DFT results

crystal  space group  measured  method  G-modulus [GPa]  E-modulus [GPa]
Ca2MoO5  C2  -  r2SCAN meta-GGA  31  82
BaSiZn  P6̄m2, hexagonal  -  r2SCAN meta-GGA  35  84
Li₃Cu(C₆H₄O₃N)₄·4H₂O  P1, triclinic  -  r2SCAN+D4  6  16
CuHgI3  C2221  -  r2SCAN+rVV10  8  22
S₂SnTa₄VW₂  P4/mmm, tetragonal  -  r2SCAN meta-GGA  35  95
Co₃Ge  Cmcm, orthorhombic  -  r2SCAN meta-GGA  73  195
scandium bismuthide  P6₃/mmc, hexagonal  -  r2SCAN+rVV10  39  98
C₄Hg₅Mo₄Nb₂Pd  R3̄m, rhombohedral  -  r2SCAN meta-GGA  48  128
AsN₂Zr₂  C2/c, monoclinic  -  r2SCAN meta-GGA  51  136
In₂MgTe₁₂Zn₉  R3m, rhombohedral  -  r2SCAN meta-GGA  21  53
O₄Sr₅  R3̄m, rhombohedral  -  r2SCAN+rVV10  25  67
Ge₁₁Mg₄Se₂₄Sn  P2, monoclinic  -  r2SCAN+rVV10  23  58
Ca₆Sn₁₃Te₂₀  P4/mmm, tetragonal  -  r2SCAN+rVV10  20  52
Ca₉Ge₁₂In₁₀O₄₈  F222, orthorhombic  -  r2SCAN meta-GGA  56  146
As₄Be₂GeSi  I4̄, tetragonal  -  r2SCAN meta-GGA  61  146
WS4  C2/c  -  r2SCAN+rVV10  10  25
CoSi₄  I4/mmm, tetragonal  -  r2SCAN meta-GGA  100  247
Ba2Mg4Ge3  P-62m  -  r2SCAN meta-GGA  31  76
GeHfNa₂O₅  P2₁2₁2₁, orthorhombic  -  r2SCAN+rVV10  58  147
Ni4Zn3Pb  P4/nmm  -  r2SCAN meta-GGA  24  64
H₃NY₂  I4̄2d, tetragonal  -  r2SCAN meta-GGA  56  138
La2CuAu3  Imm2  -  r2SCAN meta-GGA  18  51
Ti4GaGe  Pmma  -  r2SCAN meta-GGA  76  192
V2Ni7  C2/m  -  r2SCAN meta-GGA  102  268
trititanium aluminide  P6₃/mmc, hexagonal  shear modulus = 59 GPa, Young's modulus = 145 GPa (α2)  DFT (PBEsol)  63  161
C11b niobium disilicide  I4/mmm, tetragonal  NbSi2 (P6222): shear modulus = 153.2 GPa (single crystal, resonant ultrasound spectroscopy), Young's modulus = 362.8 GPa  r2SCAN meta-GGA  141  335
AlMg₃NaTe₅  P2₁3, cubic  -  r2SCAN+rVV10  13  33
NbPt₃  Pmmn, orthorhombic  -  r2SCAN+rVV10  96  258
AgS₃SrY  C2/m, monoclinic  -  r2SCAN meta-GGA  31  81
RbZr10O4N8  P21/m  -  r2SCAN meta-GGA  58  153
GeN₃Sr₃  R3̄, rhombohedral  -  r2SCAN meta-GGA  42  106
AlY₃  Pm3̄m, cubic  -  r2SCAN meta-GGA  32  80